Formula, Space group, System, Method, Remark, Result, experiment
14H-SiC, P3m1, +3% biaxial strain in the (10-10) plane, Vashishta (force field), -, mean atomic volume 10.7 A^3/atom, unstrained SiC (P3m1): volume = 10.35 Å³/atom (diffraction)
SbTaF8, Cmmm, -, DFT (PBE), -, reciprocal of the direction-averaged inverse hole effective mass 1.904 mₑ, -
orthorhombic Mo2 W5, Fmmm, -, PET-OMat-S (machine-learned potential), -, bulk elastic modulus 280 GPa, -
orthorhombic S1 Se2 Sn3, Immm, -, DFT (PBEsol), without LO-TO splitting, highest optical phonon frequency at Γ 172 cm-1, -